Calculated properties

Within DFT (PBEsol), ordered ZnS0.5Te0.5 (space group P3m1) (biaxial ε∥ = -1%, (0001) plane) is found to have a mean atomic volume of 23.1 A^3/atom. GaB2N2P (space group P3m1) was studied in MACE-MPA-0 (machine-learned potential), where its mean atomic volume equals 9.8 A^3/atom. Within DFT (PBEsol), SnGe (space group F-43m) is found to have a mean atomic volume of 28.5 A^3/atom. Within revPBE, CuCaS2 (space group P4/mmm) is found to have a mean atomic volume of 20.7 A^3/atom. Within PET-OMAD-S (machine-learned potential), CdZn2O3 (space group I-4m2) is found to have a mean atomic volume of 13.1 A^3/atom. Experimentally, MgGeO3 (C2/c) has a volume of 10.88 Å³/atom (293 K, diffraction). MgGeO3 (space group R-3c) was studied in MACE-MPA-0+D3(BJ) (machine-learned potential), where its mean atomic volume equals 11.0 A^3/atom. Within r2SCAN meta-GGA, Ru2TaTi (space group P-6m2) is found to have a mean atomic volume of 15.3 A^3/atom. MoWC (space group P3m1) was studied in revPBE, where its mean atomic volume equals 12.7 A^3/atom.